[DFT-PBE] magnesium scandium aluminum oxide MgScAlO4 in #39, at 6 GPa: average volume per atom = 11 Å3/atom
[DFT-PBE] WO3 in Pm-3m: arithmetic mean of the Voigt and Reuss shear moduli = 131.1 GPa, Young's modulus E in the Hill approximation = 331.5 GPa, elastic stiffness c11 = 622.7 GPa, elastic stiffness c12 = 40.86 GPa, elastic stiffness c44 = 71.78 GPa
[MACE-MPA-0 (machine-learned potential)] BaHfO6SrTi in #216, under biaxial strain of -2.25% in the (001) plane, other dimensions fixed: total energy per atom referenced to zero strain = 18.53 meV atom⁻¹, average in-plane normal stress (+ tensile, − compressive) = -10.35 GPa
[SCAN] rock-salt hafnium nitride, at 3 GPa (remark: without LO-TO splitting): highest phonon wavenumber at q = 0 (without LO–TO splitting) = 499 cm-1
[PBE+D3(BJ)] NbPtTe4 in C2/m: density of electronic states g(E) within roughly 0.2 eV on either side of the Fermi level = 0.652 states/eV per atom
[DFT-PBE] Pb3SSe3Zn in #160: lowest Γ-point phonon frequency excluding acoustic modes (imaginary reported as negative) = 11.81 cm-1, average ε_∞ = 8.847, long-wavelength refractive index n_∞ averaged over polarisation directions = 2.974
[GFN1-xTB (tight binding)] wurtzite gallium arsenide in #186, (0001) plane strained biaxially by +2.4% (remark: without LO-TO splitting): highest phonon wavenumber at q = 0 (without LO–TO splitting) = 207 cm-1; vs measured: GaAs (P63mc): highest zone-centre phonon 267 cm⁻¹ (nanostructure, Raman scattering at room temperature)
[DFT-PBEsol] B2 AlNi, (111) plane strained biaxially by +1.5%: average volume per atom = 12 Å3/atom; vs measured: unstrained AlNi (Pm-3m): volume 11.96 Å³/atom (diffraction)
[DFT-PBE] HfV2H4 in I41/a, -1% biaxial strain in the (001) plane: theoretical E_gap = 0.0 eV
[DFT-PBE] CGeSiSn in #25, at 4 GPa: density of electronic states g(E) within roughly 0.2 eV on either side of the Fermi level = 0.266 states/eV per atom, avg. Fermi velocity v_F = 8.395 10⁵ m/s
[PBE+D3(BJ)] titanium tin sulfide TiSnS4 in #164, (0001) plane strained biaxially by +1.2%: average volume per atom = 21 Å3/atom
[PET-MAD-S 1.6 (machine-learned potential)] yttrium scandium indium nitride YScInN3 in #156: lowest Γ-point phonon frequency excluding acoustic modes (imaginary reported as negative) = 112.3 cm-1
[hybrid DFT (HSE06)] vanadium(III) bromide (VBr3), 2D form, biaxial strain ε_∥ = +1.5%: electron affinity (EA) = 5.0 eV
[DFT (LDA)] intermetallic NiRu2Co in #187, cell parameters taken from MoRu2Co: theoretical E_gap = 0.0 eV
[MACE-MPA-0 (machine-learned potential)] intermetallic WCo3PtPd3 in #115: average volume per atom = 14 Å3/atom
[PBE+U] intermetallic EuOs2Ga10 in #63: maximum spin magnetic moment on a single atom = 6.710 Bohr magnetons